DFT results

formula & symmetry & case & functional & enthalpy of formation [eV atom⁻¹] & experimental value \\
\hline
Zn2PCl & I-42d, #122 & - & DFT (r2SCAN) & -0.68 & - \\
YCuSi & P-6m2 & - & DFT (r2SCAN) & -0.71 & - \\
K2Au & I4/mcm & - & DFT (r2SCAN) & -0.20 & - \\
BeB2C2 & Pmc21, #26 & - & DFT (r2SCAN) & -0.14 & - \\
SrBa2F6 & Immm, #71 & - & hybrid DFT (HSE06) & -4.04 & - \\
marcasite-type osmium diantimonide & - & NM calculation & r2SCAN+rVV10 & -0.06 & OsSb2 (Pnnm): formation enthalpy -22.2 kJ/mol (powder, high-temperature direct synthesis calorimetry) \\
InTlCl2 & C2/m, #12 & - & vdW-DF-cx & -0.99 & - \\
marcasite-type iron diphosphide & Pnnm, #58 & - & DFT (PBEsol) & -0.69 & formation enthalpy -221 kJ/mol (298 K, relative to white phosphorus) \\
TiBa2PoO6 & Fm-3m, #225 & - & hybrid DFT (HSE06) & -2.47 & - \\
hexagonal lutetium disilicide & - & - & DFT (r2SCAN) & -0.43 & - \\
KClF & I4/mmm & - & r2SCAN+rVV10 & -2.08 & - \\
SrNb2O6 & P21/c & - & DFT (r2SCAN) & -3.13 & - \\